Task: estimate the PBEsol result for BeHgS2 in I-42d.
Answer: elastic constant C13 61.20 GPa, elastic constant C33 96.16 GPa, elastic constant C44 43.24 GPa, Poisson's ratio (Hill average) 0.307, longitudinal speed of sound in a polycrystal 4.503 km/s and transverse speed of sound in a polycrystal 2.376 km/s

Q: What does PBEsol give for rhombohedral In4BAs4Sb in R3m (external pressure of 3 GPa) (remark: without LO-TO splitting)?
A: The highest zone-center phonon is 548 cm-1.

Q: What does PET-OMat-S (machine-learned potential) give for rhombohedral Y2RuNi3 in R-3m (remark: without LO-TO splitting)?
A: The highest zone-center phonon is 252 cm-1.

Q: What does PET-OMAD-S (machine-learned potential) give for trigonal Mo3IrCuAl3 in P3m1?
A: The formation energy is -0.08 eV/atom.

Task: estimate the BLYP result for Zr6BSi2 in P-62m.
Answer: density of states within about 0.2 eV of the Fermi level 0.861 states/eV per atom

Task: estimate the PBEsol result for tetragonal LaCoAl5 in P4/mmm.
Answer: density 4.346 g/cm³, mean distance to the nearest neighbour 2.634 Å, lattice constant a 4.253 Å, lattice constant c 7.027 Å and mean distance from the Al site to its first shell of neighbours 2.784 Å

Task: estimate the MS0 result for tetragonal CsKNa2Se2 in P4mm.
Answer: formation energy -1.21 eV/atom

Q: What does LDA give for hexagonal yttrium oxide sulfide in P-3m1 (remark: doubtful: it includes the strain energy of another functional's geometry)?
A: The formation energy is -3.54 eV/atom.

Q: What does PET-OMat-S (machine-learned potential) give for Si2GeSn in P3m1 (-3% biaxial strain in the (10-10) plane)?
A: The energy relative to the unstrained cell is 19.07 meV/atom and the mean in-plane stress, positive in tension is -4.172 GPa.

Task: estimate the HSE06 result for rhombohedral CaSrNF in R3m.
Answer: density 3.724 g/cm³, mean distance to the nearest neighbour 2.507 Å, lattice constant a 3.615 Å, lattice constant c 18.99 Å and mean distance from the Ca site to its 3 nearest neighbours 2.403 Å

Task: estimate the HSE06 result for orthorhombic AgGaSeTe in I2_12_12_1.
Answer: computed smallest direct gap 1.288 eV

Q: What does PBEsol give for hexagonal LiCuSe in P-6m2?
A: The lowest optical phonon at the zone centre (negative if imaginary) is 75.78 cm⁻¹.

Task: estimate the r2SCANh result for Sr3Al2As3P in C2 (+2.4% uniaxial strain along [100], other dimensions held).
Answer: computed band gap 2.02 eV

Task: estimate the GFN1-xTB (tight binding) result for NaCl-type gallium(III) nitride (+1% [001] uniaxial strain).
Answer: volume 11.1 Å³/atom
In experiments on unstrained GaN (P63mc), the volume is 11.52 Å³/atom (diffraction).

Q: What does PET-OMat-S (machine-learned potential) give for rhombohedral barium orthovanadate (Ba3V2O8) in R-3m (-0.5% (0001) biaxial strain)?
A: The energy relative to the unstrained cell is 0.285 meV/atom and the mean in-plane stress, positive in tension is -0.553 GPa.

Task: estimate the r²SCAN result for InGaBAlP4 in Pm.
Answer: highest zone-centre vibration of the computed cell 622.4 cm⁻¹ and energy of mixing from InGa2AlP4 and InB2AlP4 in the Pm structure 17.44 meV/atom